| Crystal | Space group | Case | Method | Remark | Result | experiment |
|---|---|---|---|---|---|---|
| 9R-ZnS | R3m | (11-20) surface, 3.8 Å film | PBEsol | - | average nearest-neighbour interatomic distance 2.238 Å; slab thickness between the outermost nuclei 2.245 Å; minimum interatomic distance 2.237 Å | - |
| ilmenite NiTiO₃ (0001) | - | 4.5 Å thick layer | PBEsol | not the ground state | magnetic moment per atom 0.40 Bohr magnetons per atom | - |
| cubic Li₃TlSe₃ | Pm3̄m | - | r²SCAN | - | bulk modulus B0 39 GPa | - |
| rhombohedral Hf₃S₅Se | R3 | two-dimensional structure, 3L | HSE06@PBE | - | theoretical band gap 1.95 eV | bulk Hf3S5Se (alloy, P-3m1): band gap 1.73 eV (300 K, optical absorption edge) |
| PbSbS2Br | C2/m | (100) surface, 20.5 Å film | LAK | - | CBM depth below vacuum 4.15 eV | - |
| orthorhombic CsSi | Cmcm | - | PBEsol | - | unit-cell parameter a 5.584 Å; unit-cell parameter b 13.37 Å; c lattice constant 3.896 Å | - |
| Cd4Zn2S3Se3 | P3m1 | neutral Cd vacancy (site 4 of 4), 36-atom cell, from the pure elements | PET-OMat-S (machine-learned potential) | - | energy of formation 3.50 eV | - |
| rhombohedral W₄Cr (0001) | R3̄m | 4.5 Å thick layer | PW91 | - | density of states within about 0.2 eV of the Fermi energy 1.314 states/eV per atom | - |
| trigonal W₂S₃Se | P3m1 | - | HSE03 | - | theoretical maximum bandgap in the neighbourhood of the Fermi energy 1.178 eV; theoretical gap between the highest occupied and lowest unoccupied levels 1.178 eV | - |
| trigonal MnFe₂ (0001) | P3̄m1 | 9.5 Å thick layer | PBEsol | doubtful | surface formation energy 2.99 J m⁻² | - |
| monoclinic InCu₃O₂ (100) | P2 | 4.5 Å thick layer | LDA | doubtful: it includes the strain energy of another functional's geometry | surface formation energy 0.74 J m⁻² | - |
| monoclinic IrPtSi₂ | P2₁/m | neutral vacancy on the Ir sublattice, 32-atom supercell, referenced to the pure elements | PW91 | doubtful: it includes the strain energy of another functional's geometry | energy of formation 2.06 eV | - |
| monoclinic Cd₂ZnHgTe₄ | Cm | - | PBEsol | - | volume 32.6 Å^3/atom | - |
| hexagonal TiTaSi₂ | P6̄m2 | neutral vacancy on the Si sublattice, 36-atom supercell, referenced to the pure elements | PBEsol | doubtful | energy of formation 2.34 eV | - |
| theta-Al₂Cu (101) | I4/mcm | 7.5 Å thick layer | PBE | doubtful: it includes the strain energy of another functional's geometry | surface formation energy 1.09 J m⁻² | - |
| orthorhombic VPt₂Si₃ | Pmc2₁ | neutral Pt antisite on the vanadium site, periodic cell with 24 atoms | PBE | - | density of states within about 0.4 eV of the Fermi energy 0.289 states/eV per atom | - |
| monoclinic As₂Se₃ | C2/m | two-dimensional structure, 2L | SCAN | - | CBM depth below vacuum 4.47 eV | - |
| trigonal CoNiCu₂Al₆ (112̄0) | P3m1 | 6.1 Å thick layer | r²SCAN | doubtful: it includes the strain energy of another functional's geometry | surface formation energy 1.69 J m⁻² | - |
| Zn3AlGaO6 | Pm | - | LDA | - | volume 10.5 Å^3/atom | - |
| Ge₃H | - | two-dimensional structure, chlorine replacing the outermost hydrogen | revPBE | - | CBM depth below vacuum 5.56 eV | - |
| rhombohedral FePd | R3̄m | - | PBEsol | - | density of states within about 0.2 eV of the Fermi energy 0.851 states/eV per atom; mean Fermi velocity ⟨vF⟩ 3.923 10⁵ m/s; spin polarisation near the Fermi level -66.84 %; largest single-site spin moment (m_max) 2.924 μB | FePd (CuAu (L1_0) type, ordered, P4/mmm): ordered moment 2.9 μB (for Fe, extrapolated to 0 K, neutron diffraction and magnetization) |
| wolframite-type MgWO₄ | - | - | HSE06@PBE | - | theoretical band gap 5.17 eV | band gap 4.95 eV (77 K, excitation threshold of thermally stimulated luminescence) |
| monoclinic AgIn | C2/m | - | PBE | - | density of states within about 0.2 eV of the Fermi energy 0.333 states/eV per atom; mean Fermi velocity ⟨vF⟩ 11.90 10⁵ m/s | - |
| wurtzite CuI (101̄0) | P6₃mc | 7.3 Å thick layer | PBEsol | - | average nearest-neighbour interatomic distance 2.514 Å; slab thickness between the outermost nuclei 5.130 Å; minimum interatomic distance 2.480 Å | - |